wurtzite MgTe / HSEsol / calculated max. energy gap near E_F: 3.217 eV / calculated E_gap (HOMO-LUMO): 3.217 eV; vs measured: band gap = 3.49 eV (β, wurtzite, direct)
ordered W₀.₅Mo₀.₅Te₂ in P6̄m2, #187 / rev-vdW-DF2 / calculated max. energy gap near E_F: 0.748 eV / calculated E_gap (HOMO-LUMO): 0.748 eV
Al3PAs2 in Imm2, Te substituting for P, 1 in 5 / RPBE+D3 / calculated max. energy gap near E_F: 1.443 eV / calculated E_gap (HOMO-LUMO): 0.000 eV
ordered Hg₀.₅Zn₀.₅Se₀.₅Te₀.₅ in R3m, #160, neutral selenium-on-mercury antisite defect, 28-atom cell / PBE0 (remark: doubtful) / calculated max. energy gap near E_F: 1.079 eV / calculated E_gap (HOMO-LUMO): 1.079 eV
willemite-II Si₃N₄ in I4̄3d, #220 / HSE06@PBE / calculated max. energy gap near E_F: 5.582 eV / calculated E_gap (HOMO-LUMO): 5.582 eV; vs measured: Si3N4 (c (cubic), Fd-3m): band gap = 4.8 eV
ordered In₀.₅Ga₀.₅N in P3m1, #156 / DFT (r2SCAN) / calculated max. energy gap near E_F: 0.593 eV / calculated E_gap (HOMO-LUMO): 0.593 eV; vs measured: In0.5Ga0.5N (alloy, wurtzite, P63mc): band gap = 1.75 eV (film, 295 K, optical absorption)
Na₂TeO in P31m, #157 / mBJ / calculated max. energy gap near E_F: 1.613 eV / calculated E_gap (HOMO-LUMO): 1.613 eV
TiO2 in Imma, neutral Ti vacancy, under +3% of biaxial strain in the (100) plane, 30-atom cell / DFT (PBEsol) (remark: doubtful) / calculated max. energy gap near E_F: 2.244 eV; vs measured: undoped TiO2 (anatase, I41/amd): band gap = 3.2 eV (bulk)
ordered InSe₀.₅S₀.₅ in R3m, #160, tellurium replacing sulfur, 1 in 7 / HSE06@PBE / calculated max. energy gap near E_F: 1.068 eV / calculated E_gap (HOMO-LUMO): 1.068 eV
BiCuSeO in P4/nmm, #129, bromine replacing selenium, 1 in 8 / r2SCAN+D3(BJ) / calculated max. energy gap near E_F: 0.419 eV / calculated E_gap (HOMO-LUMO): 0.000 eV; vs measured: BiCuSeO (P4/nmm): optical gap = 0.8 eV (at room temperature, by diffuse reflectance, on a powder)
SbBr₃ in C2/m, #12 / PBE+D3(BJ) / calculated max. energy gap near E_F: 2.180 eV / calculated E_gap (HOMO-LUMO): 2.180 eV
In2Ga2P3As in R3m / PBE0 / calculated max. energy gap near E_F: 1.686 eV / calculated E_gap (HOMO-LUMO): 1.686 eV
MgSn3O4 in P21/m / DFT (LDA) / calculated max. energy gap near E_F: 0.570 eV / calculated E_gap (HOMO-LUMO): 0.570 eV
Ge2BiSbTe5 in Cm, neutral Sb-on-Bi antisite, 36-atom cell / r2SCAN0 (remark: doubtful) / calculated max. energy gap near E_F: 1.129 eV / calculated E_gap (HOMO-LUMO): 1.129 eV
ordered Cd₀.₅Zn₀.₅S in P3m1, #156, neutral sulfur vacancy (next to 3 Cd and 1 Zn), 36-atom cell / DFT (PBE) / calculated max. energy gap near E_F: 1.735 eV / calculated E_gap (HOMO-LUMO): 1.735 eV
wurtzite AlP in P63mc, Se substituting for P, 1 in 18 / rSCAN / calculated max. energy gap near E_F: 2.302 eV / calculated E_gap (HOMO-LUMO): 0.000 eV; vs measured: undoped AlP (zincblende, F-43m): band gap = 2.49 eV (0 K, indirect)
SnO, neutral Sn vacancy in a sheet, 36-atom cell / HSE06+D3(BJ) / calculated max. energy gap near E_F: 3.635 eV / calculated E_gap (HOMO-LUMO): 0.000 eV
Y6ScGaN8 in C2/m, O substituting for N (site 3 of 4), 12.5% O / DFT (PBE) / calculated max. energy gap near E_F: 0.651 eV / calculated E_gap (HOMO-LUMO): 0.000 eV
Cd4S3Se in Pmm2, neutral Cd vacancy (next to 4 S), 32-atom cell / AM05 / calculated max. energy gap near E_F: 1.090 eV / calculated E_gap (HOMO-LUMO): 0.000 eV
ordered Mg₀.₅Zn₀.₅Se in R3̄m, #166, neutral magnesium self-interstitial, 28-atom cell / DFT (r2SCAN) / calculated max. energy gap near E_F: 0.845 eV
ordered W₀.₅Mo₀.₅S₀.₅Se₁.₅ in P3m1, #156, indium replacing molybdenum, 1 in 4 / DFT (PBE) (remark: doubtful) / calculated max. energy gap near E_F: 0.481 eV
ordered Ge₀.₂₅Si₀.₇₅O₂ in Cmmm, #65, aluminum replacing silicon (site 2 of 2), 1 in 6 / rSCAN / calculated max. energy gap near E_F: 4.721 eV / calculated E_gap (HOMO-LUMO): 0.000 eV
ordered Mg₀.₅Zn₀.₅GeO₃ in R3, #146, neutral magnesium-on-zinc antisite defect, 40-atom cell / HSE06@PBE / calculated max. energy gap near E_F: 5.054 eV / calculated E_gap (HOMO-LUMO): 5.054 eV
ordered Sn₁.₅Ge₀.₅SiN₄ in Pm, #6, neutral silicon-on-tin antisite defect (site 1 of 3), 28-atom cell / DFT (PBEsol) / calculated max. energy gap near E_F: 1.430 eV / calculated E_gap (HOMO-LUMO): 1.430 eV
SnSi5C6 in Cm, B substituting for C (site 5 of 6), 16.7% B / rSCAN / calculated max. energy gap near E_F: 1.017 eV / calculated E_gap (HOMO-LUMO): 0.000 eV
ordered MgTe₀.₂₅Se₀.₇₅ in P4̄3m, #215 / HSE06+D3(BJ) / calculated max. energy gap near E_F: 3.071 eV / calculated E_gap (HOMO-LUMO): 3.071 eV
HfSSe in P21/m, neutral Se vacancy, 24-atom cell / optB88-vdW / calculated max. energy gap near E_F: 1.268 eV / calculated E_gap (HOMO-LUMO): 0.000 eV
ordered PtSe₀.₂₅S₁.₇₅, neutral sulfur vacancy (site 3 of 3) in a sheet, 36-atom cell / hybrid DFT (HSE06) / calculated max. energy gap near E_F: 1.225 eV / calculated E_gap (HOMO-LUMO): 1.225 eV
MgZn4O5 in R-3m, neutral Zn vacancy (site 1 of 2), 40-atom cell / AM05 / calculated max. energy gap near E_F: 1.366 eV / calculated E_gap (HOMO-LUMO): 0.000 eV; vs measured: Mg0.2Zn0.8O (wurtzite, P63mc): band gap = 3.58 eV (film, 300 K, UV-Vis transmittance and reflectance)
GaAlO₃ in Cm, #8 / HSE06@PBE / calculated max. energy gap near E_F: 4.675 eV / calculated E_gap (HOMO-LUMO): 4.675 eV; vs measured: GaAlO3 (alloy, R-3c): band gap = 6.45 eV (film, XPS energy-loss onset)
ScAl3N4 in Pmm2, Si substituting for Al (site 1 of 2), 16.7% Si / revTPSS / calculated max. energy gap near E_F: 2.222 eV / calculated E_gap (HOMO-LUMO): 0.000 eV
SnGe₂SeTe₂ in P3m1, #156, neutral tin vacancy, 24-atom cell / DFT (LDA) / calculated max. energy gap near E_F: 0.276 eV / calculated E_gap (HOMO-LUMO): 0.000 eV